First-principles data

Crystal  Space group  Case  experiment  Theory  Remark  Result
ordered WS0.5Se1.5  P3m1, no. 156  -1.5% strain along the [1-100] axis, no transverse cell relaxation  -  GW (G0W0 from PBE)  -  calculated direct gap Eg,dir 1.875 eV
ordered Sc0.6Al0.4N  R-3m, no. 166  uniaxial strain ε = +0.75% along [11-20]  -  DFT (PBE)  -  average volume per atom 10 A^3/atom
Sn3GeO8  C2/m  -  -  LDA (VWN)  -  hole effective mass (harmonic mean over directions) 1.443 m_e
CrB-type SrSi  Cmcm, no. 63  biaxially strained by +1.2% in the (100) plane  -  DFT (PBE)  -  calculated bandgap energy 0.0 eV
Ge1 Se2  P-3m1, no. 164  -  -  r2SCAN meta-GGA  -  electronic density of states near the Fermi level (within about 0.2 eV) 0.179 states/eV per atom; avg. Fermi velocity vF 3.010 10⁵ m/s
ordered SnS0.5Se0.5  Pmm2, no. 25  uniaxial strain ε = -1.5% along [001]  -  DFT (PBE)  -  average volume per atom 27 A^3/atom
Bi3Sb3Se2STe6  -  sheet, +3% uniaxial strain in its plane, at right angles to a shortest lattice vector  -  DFT (PBE)  -  strain-induced change in total energy 3.954 meV per atom; 2D uniaxial stress σ (positive in tension) 1.377 N/m
NaCsGeH6  F-43m  -  -  PET-MAD-S 1.6 (machine-learned potential)  -  formation enthalpy 0.0 eV/atom
ordered Ge0.5Si0.5O2  P21, no. 4  biaxially strained by -0.8% in the (001) plane  -  DFT (PBEsol)  -  calculated direct gap Eg,dir 4.144 eV
MgZn2O3  Imm2  -  -  DFT (PBEsol)  -  min. optical phonon freq. at Γ (imag. as negative) 119.8 cm⁻¹; relative permittivity εr (electronic contribution, averaged over directions) 4.163; direction-averaged n(0) 2.040
ordered Cd0.5Hg0.5S  P-4m2, no. 115  biaxially strained by -2.25% in the (001) plane  -  DFT (PBE)  -  min. optical phonon freq. at Γ (imag. as negative) 32.64 cm⁻¹
stannite Cu2CdSiTe4  I-42m, no. 121  -  -  DFT-LDA  -  calculated bandgap energy 0.3 eV
In1 S3 Sb1  -  2D sheet  -  rSCAN  -  calculated bandgap energy 1.3 eV
La1 O9 Ta3  C2/m, no. 12  +2% strain along the [010] axis, no transverse cell relaxation  -  r2SCAN meta-GGA  doubtful  CBM effective mass 0.50 m_e
ordered Sr0.5Ca0.5Ti0.5Zr0.5O3  F-43m, no. 216  -  -  r2SCAN meta-GGA  -  crystal density 4.681 g/cm3; mean nearest-neighbour distance 2.135 angstrom; lattice parameter a 8.014 angstrom; mean bond length between the Ti site and its 6 nearest neighbours 1.945 angstrom
O2 Si1  C2, no. 5  biaxially strained by -1% in the (001) plane  -  CHGNet 0.3.0+D3(BJ) (machine-learned potential)  -  strain-induced change in total energy 1.045 meV per atom; average in-plane stress (tensile positive) -0.992 GPa
Sb2Se2Te  R-3m  -  -  rev-vdW-DF2  -  formation enthalpy -0.2 eV/atom
cubic perovskite BaTiO3  -  -  band gap = 3.41 eV (thermal gap from high-temperature equilibrium conductivity (above 600 C), conductivity minimum vs PO2)  DFT (PBE)  -  calculated bandgap energy 1.8 eV
O5 Sn1 W1  Pmn21, no. 31  uniaxial strain ε = -1.5% along [100]  -  DFT (PBE)  -  average volume per atom 14 A^3/atom
Ba1 Mg1 Na2 O8 P2  P-3m1, no. 164  -  -  DFT (PBEsol)  -  min. optical phonon freq. at Γ (imag. as negative) -107.6 cm⁻¹; relative permittivity εr (electronic contribution, averaged over directions) 2.840; direction-averaged n(0) 1.685; birefringence Δn (ne − no) -0.008
Mo2 W1  Fmmm, no. 69  biaxially strained by -0.75% in the (001) plane  -  RPBE  -  electronic density of states near the Fermi level (within about 0.2 eV) 0.541 states/eV per atom; avg. Fermi velocity vF 7.661 10⁵ m/s
Bi1 Se2 Tl1  R-3m, no. 166  biaxially strained by +1.2% in the (0001) plane  unstrained Bi1 Se2 Tl1 (R-3m): a = 4.25 Å (X-ray diffraction)  DFT (PBEsol)  -  lattice parameter a 4.291 angstrom; cell parameter along the c axis 21.87 angstrom; crystal density 8.159 g/cm3; mean nearest-neighbour distance 3.021 angstrom; minimum first-shell coordination distance d_min of Tl 3.198 angstrom; longest Tl–neighbour distance in the first coordination sphere 3.198 angstrom
Al1 Ga1 In4 N6  P3m1, no. 156  -  -  DFT (PBEsol)  -  shear modulus (VRH average) 63.01 GPa; VRH Young's modulus 165.8 GPa; elastic tensor component C11 235.4 GPa; elastic tensor component C12 106.8 GPa; elastic tensor component C13 97.84 GPa; elastic tensor component C33 276.5 GPa
ordered BaZr0.5Ti0.5O3  Fm-3m, no. 225  -  -  WC  doubtful: it includes the strain energy of another functional's geometry  total energy with respect to the P4/mmm structure -12.19 meV per atom
Hf1 S2 Se2 Sn1  P3m1, no. 156  -  -  PBE+D3(BJ)  without LO-TO splitting  ω_max(Γ) 327 cm⁻¹
ordered Mg0.25Cd0.25Zn0.5O  P3m1, no. 156  -  -  HSE06@PBE  -  calculated direct gap Eg,dir 1.916 eV
Ge1 Mg2 S4 Zn1  P4mm, no. 99  sheared by +1.5% between the [100] and [001] axes  -  r2SCAN meta-GGA  doubtful: the cells may differ in a second way, such as a distortion that only some of them made, so their differences needn't come from the stated change  electronic density of states near the Fermi level (within about 0.2 eV) 0.027 states/eV per atom; strain-induced change in total energy -1.199 meV per atom
ordered Hf0.75Zr0.25N  R-3m, no. 166  -  -  DFT (PBE)  -  electronic density of states near the Fermi level (within about 0.2 eV) 0.296 states/eV per atom
Nb3 Te4  P63/m, no. 176  -  band gap = 0 eV (Nb3 Te4 type, a metal, no gap)  DFT (PBEsol)  -  calculated bandgap energy 0.0 eV
MoReS4  -  sheet, +1% biaxial strain in its plane  -  PET-OMAD-S (machine-learned potential)  without LO-TO splitting  ω_max(Γ) 404 cm⁻¹
Br1 Mn1 P1  Pca21, no. 29  ferromagnetic configuration  -  DFT (PBE)  -  lattice parameter a 5.845 angstrom; lattice constant b 6.074 angstrom; cell parameter along the c axis 5.781 angstrom; crystal density 5.366 g/cm3; mean nearest-neighbour distance 2.360 angstrom
Ga3 In3 S1 Se2 Te3  -  2D sheet  -  PW91  -  calculated bandgap energy 0.3 eV